[r2SCAN] (211)-oriented orthorhombic actinium cobalt carbide AcCoC2 surface (space group Amm2, orthorhombic), non-spin-polarized: E_surf = 1.36 J/m^2
[r2SCAN] cubic boron phosphide: density ρ = 2.98 g/cm^3, energy relative to competing phases = -292 meV per atom, crystal binding energy relative to isolated atoms = 5.26 eV/atom [expt.: density 2.97 g/cm³ (cubic), cohesive energy 984 kJ/mol, or 5.1 eV per atom (heats of formation)]
[r2SCAN] monoclinic strontium germanate (SrGeO3) (space group P21/c, monoclinic): calculated band gap = 4.03 eV [expt.: SrGeO3 (cubic perovskite, Pm-3m): band gap 2.8 eV]
[r2SCAN] orthorhombic BaGeSi3O9 (space group Ama2, orthorhombic): magnetization M = 0.00 μB per atom
[r2SCAN+rVV10] orthorhombic lead dysprosium telluride PbDy4Te3 (space group Cmmm, orthorhombic): density ρ = 8.80 g/cm^3, energy relative to competing phases = 7 meV per atom, N(EF) = 0.37 per eV per atom
[r2SCANh] cubic lead cadmium zinc sulfide PbCd12Zn3S16 (space group I-43m, cubic): E_f = -0.83 eV/atom
[HSE06] monoclinic ZnSrAs2O7 (space group P21/c, monoclinic): calculated band gap = 5.17 eV
[r2SCAN+rVV10] cubic potassium niobium telluride K3NbTe4 (space group I-43m, cubic): magnetization M = 0.00 μB per atom
[the study of a defect (r2SCAN+rVV10, against HSE06's band edges)] Cu2ZnSnTe2Se2 (space group C2), interstitial S: defect formation energy at mid-gap under the most favorable growth conditions = 1.76 eV, interstitial formation energy at mid-gap (elemental reference) = 1.10 eV
[r2SCAN+rVV10] CaIn2Sb2 (space group P63/mmc): elongation of the equilibrium crystal shape = 1.15, ECS flatness = 1, fraction of the Wulff shape covered by the predominant {hkl} family = 37 %, mean specific surface energy of the Wulff polyhedron = 0.705 J/m^2, formation energy E_f of 5 nm NPs = -0.396 eV/atom, equilibrium morphology sphericity = 0.96
[r2SCAN] orthorhombic SrNiSn4 intermetallic (space group Cmcm, orthorhombic): density ρ = 6.99 g/cm^3, energy relative to competing phases = 68 meV per atom, crystal binding energy relative to isolated atoms = 3.55 eV/atom, N(EF) = 0.50 per eV per atom
[r2SCAN] orthorhombic Mg6Ir intermetallic (space group Cmcm, orthorhombic): modulus of elasticity in shear = 29 GPa, Young's modulus E = 74 GPa
[r2SCAN+rVV10] rhombohedral strontium hafnium arsenide SrHfAs2 (space group R-3m, rhombohedral): calculated band gap = 0.00 eV
[r2SCAN+rVV10] La4In2O (space group I4/mmm): elongation of the equilibrium crystal shape = 1, ECS flatness = 1.22, fraction of the Wulff shape covered by the predominant {hkl} family = 32 %, mean specific surface energy of the Wulff polyhedron = 0.899 J/m^2, formation energy E_f of 5 nm NPs = -1.039 eV/atom, equilibrium morphology sphericity = 0.94
[HSE06] Sn4GeTe4Se (space group R3m): calculated minimum direct band gap = 0.45 eV, calculated SOC-corrected band gap = 0.18 eV
[HSE06+D3] Cu2ZnGeTe2S2 (space group Fmm2): magnetization M = 0.00 μB per atom
[r2SCAN, against HSE06's band edges] δ′-SrSiO3 (space group P21/c), Cr on Si's site: EC − ED = 4.39 eV, acceptor ionization energy = 4.17 eV, min(ET − EV, EC − ET) for the deepest defect level = 2.34 eV
[HSE06] orthorhombic Y2Te2S (space group Fddd, orthorhombic): calculated band gap = 1.35 eV
[r2SCAN+rVV10] YSc3O6 (space group P21/m): calculated minimum direct band gap = 3.16 eV
[DD-r2SCANH with spin-orbit coupling] rhombohedral magnesium indium gallium oxide MgInGaO4 (space group R3m, rhombohedral): energy by which the lowest direct gap exceeds the band gap with the DD-r2SCANH functional = 0.16 eV
[r2SCAN] hexagonal uranium nickel germanide UNi6Ge4 (space group P-6m2, hexagonal): largest atomic magnetic moment = 2.26 μ_B, magnetisation μ0M = 0.27 T, Fermi-level spin polarization magnitude = 37 %
[r2SCAN+U] α-ferric oxide, V_Fe^{0} center, iron chemical potential at its upper limit: formation energy = 7.17 eV
[HSE06+MBD-FI (on r2SCAN+U+rVV10's structures)] MnGe2I6 (space group P-31m), scheme: MBD-FI, parts: layers: HSE06+MBD-FI exfoliation energy = 9.27 meV/Å^2
[r2SCAN+rVV10] BaBi2 (space group P21/m): E_form of the lowest-energy stoichiometric antisite pair = 2.30 eV